Simulation summary

The (110) surface of monoclinic Y3Cu2Zn4 (space group #12) (film thickness 7.9 Å) was studied in r²SCAN, where its surface energy per unit area equals 1.29 J/m^2. In experiments on ZrSe2 (P-3m1), the electron affinity is 5.02 eV ((001) face, photoemission threshold minus known band gap). A freestanding sheet of hexagonal ZrSe2 (zirconium diselenide) (space group #187) (3 monolayers) was studied in HSE03 (remark: doubtful), where its electron affinity χ equals 5.54 eV. tetragonal Cs2Lu2Bi2S (space group #139) was studied in rMS-RPBEl, where its electronic density of states near the Fermi level (within about 0.4 eV) equals 0.267 states/eV per atom. A neutral Ge vacancy (next to 2 Ge, 2 Ir and 4 Ni) in IrNiGe2 (space group Pmc21) (32-atom cell) was studied in GGA-PBEsol, where its electronic density of states near the Fermi level (within about 0.4 eV) equals 0.439 states/eV per atom. Within optB88-vdW, the (110) surface of tetragonal RuIr4 (space group #87) (film thickness 8.5 Å) is found to have a work function Φ of 5.26 eV. Within MS-PBEl, the (001) surface of orthorhombic Ni5SnAs2 (space group #71) (film thickness 16.7 Å) (remark: doubtful: it includes the strain energy of another functional's geometry) is found to have a surface energy per unit area of 1.15 J/m^2. Sn substituting for Ir (SnIr) in orthorhombic Hf2ZrIrN (space group #63) (1 out of 6) was studied in r²SCAN, where its electronic density of states near the Fermi level (within about 0.4 eV) equals 0.514 states/eV per atom. Within r²SCAN, monoclinic Pt8AgAu (space group #10) is found to have an E_f of 0.00 eV per atom.